When cubic CaTa3Ru4 (space group Im-3m, No. 229) is calculated with r2SCAN meta-GGA, the volume is 16.1 Å^3/atom.
We ran r2SCAN meta-GGA on orthorhombic Sr4NiPd3B4N4 (space group Pccm, No. 49) and found that its volume is 14.4 Å^3/atom.
We ran r²SCAN+rVV10 on monoclinic In4TiS4 (space group P21/c, No. 14) and found that its volume is 26.7 Å^3/atom.
When Bi6RuO12 (space group P-1) is calculated with r2SCAN meta-GGA, the volume is 15.0 Å^3/atom.
We ran r²SCAN+rVV10 on orthorhombic BaCd4Al12S21 (space group Fmm2, No. 42) and found that its volume is 22.4 Å^3/atom.
We ran r²SCAN+rVV10 on monoclinic CuPS2 (space group C2/c, No. 15) and found that its volume is 18.7 Å^3/atom.
We ran r2SCAN meta-GGA on CuPN2 (space group I-42d) and found that its volume is 9.5 Å^3/atom.
Experimentally, (H3O)NO3 (Pna21) has a volume of 9.20 Å³/atom (diffraction). When (H3O)NO3 (space group R3) is calculated with r²SCAN+rVV10, the volume is 8.8 Å^3/atom.
When CaPt3O6 (space group Cmmm) is calculated with r2SCAN meta-GGA, the volume is 11.9 Å^3/atom.
We ran r2SCAN meta-GGA on monoclinic NaLa(O2)2 (space group Pc, No. 7) and found that its volume is 13.1 Å^3/atom.
We ran r2SCAN meta-GGA on trigonal Y4O5Se (space group P-3m1, No. 164) and found that its volume is 15.3 Å^3/atom.
Experimentally, Nb2O5 (C2/c) has a volume of 11.91 Å³/atom (diffraction). We ran r2SCAN meta-GGA on Nb2O5 (space group P21/c) and found that its volume is 13.1 Å^3/atom.
When rhombohedral Np16Zr16C31 (space group R3m, No. 160) (treated as non-magnetic) is calculated with r2SCAN meta-GGA, the volume is 13.8 Å^3/atom.
We ran r2SCAN meta-GGA on TaSbO4F2 (space group P-1) and found that its volume is 13.8 Å^3/atom.
We ran r²SCAN+rVV10 on Rb2GaTaSe3S2 (space group C2) and found that its volume is 29.5 Å^3/atom.
We ran BEEF-vdW on tetragonal Nb3Ir4Ga (space group I4/mmm, No. 139) and found that its volume is 15.9 Å^3/atom.
When cubic yttrium dialuminide (YAl2) (space group Fd-3m, No. 227) is calculated with DFT (PBEsol), the volume is 19.8 Å^3/atom.
We ran r²SCAN+rVV10 on tetragonal Cs2Ir8BeAl5Ge2 (space group I4/mmm, No. 139) and found that its volume is 17.5 Å^3/atom.
As measured, Ba3(PO4)2 (R-3m) has a volume of 14.64 Å³/atom (diffraction). We ran r2SCAN meta-GGA on Ba3(PO4)2 (space group R-3m) and found that its volume is 14.7 Å^3/atom.
We ran r²SCAN+rVV10 on orthorhombic CsHfZrTi4GaSi9Te2 (space group Pmm2, No. 25) and found that its volume is 18.0 Å^3/atom.
When tetragonal Pd7RhS8 (space group P-4, No. 81) is calculated with r2SCAN meta-GGA, the volume is 17.3 Å^3/atom.
When tetragonal Ta10Nb5HgBi2 (space group P4/mmm, No. 123) is calculated with r2SCAN meta-GGA, the volume is 20.1 Å^3/atom.
We ran r²SCAN+rVV10 on hexagonal Ba2La3Pd9P7 (space group P-6, No. 174) and found that its volume is 19.1 Å^3/atom.
When trigonal Ca3LaH9 (space group P3m1, No. 156) is calculated with r2SCAN meta-GGA, the volume is 12.8 Å^3/atom.
When hexagonal Ge2TaMoN5 (space group P-6m2, No. 187) is calculated with r2SCAN meta-GGA, the volume is 11.4 Å^3/atom.
We ran DFT (PBEsol) on CaLa6ThC10 (space group P2/m) and found that its volume is 18.6 Å^3/atom.
We ran r²SCAN+rVV10 on triclinic Ca4Sc7HfZr4AsS23 (space group P1, No. 1) and found that its volume is 23.3 Å^3/atom.
We ran r²SCAN+rVV10 on monoclinic InSbO2F4 (space group P21/c, No. 14) and found that its volume is 12.7 Å^3/atom.
We ran r2SCAN meta-GGA on rhombohedral La4IrP2F2 (space group R-3m, No. 166) and found that its volume is 23.8 Å^3/atom.
When hexagonal Ta3InC2S2 (space group P63/mmc, No. 194) is calculated with r2SCAN meta-GGA, the volume is 15.6 Å^3/atom.
When orthorhombic KZnSiO2(BO3) (space group P212121, No. 19) is calculated with r2SCAN meta-GGA, the volume is 14.4 Å^3/atom.
When trigonal Ni2PtGa3 (space group P-3m1, No. 164) (treated as non-magnetic) is calculated with r2SCAN meta-GGA, the volume is 13.0 Å^3/atom.